Computed values

Crystal & Symmetry & System & experiment & Theory & Remark & Result \\
\hline
monoclinic BaPbSe2 & C2/c, no. 15 & - & - & r2SCAN meta-GGA & - & mass per unit volume 6.11 g/cm^3; cohesive energy 4.00 eV/atom \\
orthorhombic CdInBr3 & Pnma, no. 62 & - & - & HSE06 hybrid DFT & - & calculated VBM–CBM gap 1.8 eV \\
rhombohedral BaW6O12(11-20) surface & R-3, no. 148 & - & - & r2SCAN meta-GGA & - & surface energy σ 0.8 J/m2 \\
tetragonal Sr5Mn5O13 & P4/m, no. 83 & - & - & r2SCAN+U & - & mass per unit volume 5.40 g/cm^3; energy relative to competing phases 4 meV per atom \\
tetragonal W7Mn2Pt3 & P4/mmm, no. 123 & - & - & r2SCAN meta-GGA & - & bulk modulus B_0 258 GPa \\
spinel-type Li2MoO4 & - & neutral missing O atom, O-rich conditions & - & r2SCAN meta-GGA & - & defect formation enthalpy ΔH_f 5.0 eV \\
rhombohedral Ca3Hf5Zr2N10(10-17) surface & R-3m, no. 166 & - & - & r2SCAN meta-GGA & - & surface energy σ 1.9 J/m2 \\
monoclinic Ca2MgMoO6(010) surface & P2_1/c, no. 14 & - & - & GGA-PBEsol & - & surface energy σ 1.1 J/m2 \\
monoclinic Li2H3IO6 & P2_1/m, no. 11 & - & - & HSE06 hybrid DFT & - & calculated E_g (direct) 4.62 eV \\
tetragonal RbHf2Ta5Bi & P4/nmm, no. 129 & spin polarization neglected & - & r2SCAN+rVV10 & - & average volume per atom 24 A^3/atom \\
cubic Pd7Te & Fm-3m, no. 225 & - & - & r2SCAN meta-GGA & - & net magnetic moment μ 0.0 μB/atom \\
tetragonal MgBeF4 & I4_1/a, no. 88 & - & - & HSE06 hybrid DFT & - & calculated E_g (direct) 9.98 eV; mass per unit volume 3.26 g/cm^3; energy relative to competing phases 108 meV per atom \\
LaGa2 & P6/mmm & - & formation enthalpy = -207.6 kJ/mol (298 K, direct synthesis calorimetry) & r2SCAN meta-GGA & - & enthalpy of formation -0.8 eV/atom \\
tetragonal Ba2PdGaO2 & P4/nmm, no. 129 & - & - & r2SCAN meta-GGA & - & enthalpy of formation -2.0 eV/atom \\
tetragonal FeCo3Ga2(110) surface & P4/mmm, no. 123 & - & - & RPBE & - & E_ad of O using RPBE -0.11 eV \\
monoclinic SrTi2Ta4N10 & Cm, no. 8 & interstitial He atom & - & r2SCAN meta-GGA & - & difference in total cell magnetic moment (with minus without one interstitial He atom) 0.00 μ_B \\
trigonal LiAuGa2O4 & P-3m1, no. 164 & - & - & r2SCAN meta-GGA & - & bulk modulus B_0 154 GPa \\
ZrTaN2 & P63/mmc & (10-11) surface & - & r2SCAN meta-GGA & - & work function 3.0 eV \\
Ag15Ge2P15N32 & P1 & - & - & r2SCANh, of the electrons alone, at long wavelengths & - & optical refractive index 2.340; birefringence Δn 0.049 \\
Mg2SnSiN4 & I-42m & (112) surface & - & r2SCAN meta-GGA & may be polar & surface energy σ 2.6 J/m2 \\
hexagonal ErScNi & P-62m, no. 189 & - & - & r2SCAN meta-GGA & - & mass per unit volume 7.31 g/cm^3; energy relative to competing phases 23 meV per atom; N(E_F) 0.99 per eV per atom \\
hexagonal Mo2Te3S & P-6m2, no. 187 & - & - & r2SCAN+rVV10 & - & enthalpy of formation -0.4 eV/atom \\
tetragonal Ba3TiS5(101) surface & I4/mcm, no. 140 & slab: large & - & the study of adsorption in HSE06 (starting from r2SCAN's structures) & - & E_ads(H) from HSE06 -0.06 eV \\
tetragonal Pt3Al & I4/mmm, no. 139 & - & - & r2SCAN meta-GGA & - & average volume per atom 15 A^3/atom \\
fcc Hg(100) surface & - & - & - & r2SCAN meta-GGA & perhaps lowered by a distortion & surface energy σ 0.2 J/m2 \\
orthorhombic Sc4Hf3ZrFe16 & Cmm2, no. 35 & - & - & r2SCAN meta-GGA & - & enthalpy of formation -0.2 eV/atom \\
rhombohedral BaSc2Ta2N5 & R-3m, no. 166 & - & - & r2SCAN+rVV10 & - & enthalpy of formation -1.6 eV/atom \\
tetragonal B14As3P11(101) surface & P-4m2, no. 115 & - & - & r2SCAN+rVV10 & may be polar & surface energy σ 2.3 J/m2 \\
cubic Dy2O3 & Ia-3, no. 206 & - & formation enthalpy = -1863 kJ/mol (C-type, 298.15 K) & DFT-LDA & - & enthalpy of formation -3.9 eV/atom \\
monoclinic Ge5Se4S & C2/m, no. 12 & - & - & r2SCAN meta-GGA & - & enthalpy of formation -0.1 eV/atom \\
cubic BaLa2O4 & Fd-3m, no. 227 & - & - & derived from the study of a defect (r2SCAN, against HSE06's band edges), and from the study of self-trapping (r2SCAN, with the carrier's self-interaction removed) & - & energy change on substituting a proton for a hole -1.26 eV \\
trigonal SnNb2O6 & P3, no. 143 & - & SnNb2O6 (C2/c): optical gap = 2.3 eV (powder, diffuse reflectance) & HSE06 hybrid DFT & - & calculated E_g (direct) 3.13 eV; calculated band gap in the presence of spin-orbit coupling 2.68 eV \\